Compound & Space group & Case & Method & Remark & Average volume per atom [Å³ per atom] & expt. \\
\hline
monoclinic Bi3PtNi & P21/m, no. 11 & under uniaxial strain of -0.75% in the [001] direction & PBEsol & - & 22.8 & - \\
rhombohedral fluorine & R-3m, no. 166 & under 6 GPa & LDA & - & 9.6 & - \\
monoclinic TaHf3S2Te5Se & Pm, no. 6 & - & HSE06+D3(BJ) & - & 25.0 & - \\
trigonal Zn3Cd3Se5Te & P3m1, no. 156 & - & SCAN & - & 26.3 & - \\
hexagonal NiLaSb & P63/mmc, no. 194 & - & rMS-RPBEl & - & 23.6 & - \\
trigonal Pt2Ru5Si2Ge2 & P3m1, no. 156 & under 5 GPa & PBEsol & - & 14.3 & - \\
orthorhombic PtCaSi3 & Cmmm, no. 65 & - & TM & - & 18.0 & - \\
monoclinic GaInPd2ScLa & P2/m, no. 10 & - & PBEsol & - & 20.5 & - \\
tetragonal ZnMgAg2Pd4 & P4/mmm, no. 123 & - & r2SCAN & - & 15.3 & - \\
orthorhombic NaH6PO6 & P212121, no. 19 & - & r2SCAN & - & 9.5 & volume = 9.77 Å³/atom (diffraction) \\
triclinic ZnHg2CdS4 & P1, no. 1 & - & r2SCAN & - & 24.1 & - \\
tetragonal Ga6CoLa & P4/mmm, no. 123 & - & PBEsol & - & 17.6 & - \\
cubic Ba4Te3S & Pm-3m, no. 221 & - & r2SCAN & - & 41.6 & - \\
orthorhombic Ag3RhLa4 & Pmm2, no. 25 & - & PBEsol & - & 26.3 & - \\
tetragonal Cu6RuNi & P4/mmm, no. 123 & - & PET-OMat-S (machine-learned potential) & - & 12.0 & - \\
CsCl-type ZrCu & - & - & MACE-MPA-0 (machine-learned potential) & - & 17.5 & - \\
Na2MnF6 & P-31m & spins alternating (0001) planes & r2SCAN & - & 12.2 & - \\
rhombohedral MoHf2S6 & R-3, no. 148 & under 2 GPa & rev-vdW-DF2 & - & 19.4 & - \\
Ti3W3C4 & P3m1 & - & optPBE-vdW & - & 12.5 & - \\
Cd4Hf3SnO12 & P-1 & - & PET-OMat-S (machine-learned potential) & - & 12.7 & - \\
Zn2Cd2S3Se & Pmm2 & - & MACE-MPA-0 (machine-learned potential) & - & 23.9 & - \\
triclinic Sn2S3Se & P-1, no. 2 & (001) in-plane biaxial strain of -3.6% & PET-MAD-S 1.6+D3(BJ) (machine-learned potential) & - & 22.7 & - \\
6H-zinc sulfide & - & (10-10) in-plane biaxial strain of +2% & PBEsol & - & 19.6 & unstrained ZnS (10-layer polytype, P63mc): volume = 19.76 Å³/atom (diffraction) \\
monoclinic Cu2SiSe3 & P21/c, no. 14 & (001) in-plane biaxial strain of -0.75% & PBEsol & - & 19.9 & - \\
monoclinic CrMo2W2C5 & Pm, no. 6 & ordered, space group Amm2, 25% unlike pairs & PBEsol & - & 9.8 & - \\
monoclinic C5H5Cl3Zr & P21/m, no. 11 & under 1.5 GPa & PET-OMat-S+D3(BJ) (machine-learned potential) & - & 13.3 & - \\
rhombohedral ZnCaSeTe & R3m, no. 160 & - & AM05 & - & 31.6 & - \\
tetragonal SnKTe2 & I4/mcm, no. 140 & - & vdW-DF-cx & - & 34.0 & - \\
VPd5Te & P4/mmm & +0.75% uniaxial strain along [001] & CHGNet 0.3.0 (machine-learned potential) & - & 17.2 & - \\
Al2NbVO8 & Pmma & +2.4% biaxial strain in the (001) plane & PBEsol & - & 11.6 & - \\
Ta2PdSb3 & P-4m2 & - & r²SCAN-L & - & 20.6 & - \\
cubic AlRuSr2O6 & Fm-3m, no. 225 & (001) in-plane biaxial strain of -1% & BEEF-vdW & not the ground state & 11.7 & - \\